Computed values

compound & space group & system & theory & remark & result & experiment \\
\hline
InFe$_2$GaO$_6$ & #164 & non-spin-polarized & DFT-PBEsol & - & near-Fermi-level density of states (DOS, window half-width ≈ 0.2 eV) 0.920 states/eV per atom & - \\
In$_2$ScAlN$_4$ & #160 & (0001) in-plane biaxial strain of +1% & DFT-PBEsol & - & ΔE vs. the undeformed cell 2.988 meV/atom; average of the two in-plane principal stresses (tension taken as positive) 4.439 GPa & - \\
TiWO$_5$ & #107 & - & RPBE & doubtful & direction-averaged hole mass m$_h$ (harmonic mean) 1.458 m_0 & - \\
NiPd & R-3m & - & DFT (LDA) & - & net magnetic moment μ 0.46 μB/atom & - \\
Sn$_3$Ge$_3$N$_8$ & #5 & - & RPBE & - & direction-averaged hole mass m$_h$ (harmonic mean) 1.550 m_0 & - \\
Pb4C3Ge & P3m1 & - & DFT (LDA) & - & formation energy from the elements 1.28 eV/atom & - \\
Ni3Pd & Fm-3m & at 8 GPa & DFT-PBE & - & net magnetic moment μ 0.51 μB/atom & Ni0.75Pd0.25 (alloy, Fm-3m) at ambient pressure: saturation moment per atom 0.59 μB \\
Mg$_2$CdZn$_5$Se$_8$ & #160 & (0001) in-plane biaxial strain of -2% & DFT-PBE & - & atomic volume 24.5 Å³ per atom & - \\
InBN2 & Aem2 & - & DFT-r2SCAN & - & theoretical lowest direct band-gap energy E$_{dir}$ 2.407 eV & - \\
Zn$_4$Ga$_2$O$_7$ & #194 & - & vdW-DF & - & electron effective mass 0.21 m_0 & - \\
trigonal elemental selenium & #154 & (10$\bar{1}$0) in-plane biaxial strain of -2.4% & PBE+D3(BJ) & - & theoretical energy gap 0.56 eV & unstrained Se (hexagonal, P3121): band gap 1.74 eV (300 K, direct) \\
CaAl$_2$Ge$_2$ & #164 & cell parameters taken from YAl$_2$Ge$_2$ & DFT-PBEsol & - & theoretical energy gap 0.00 eV & - \\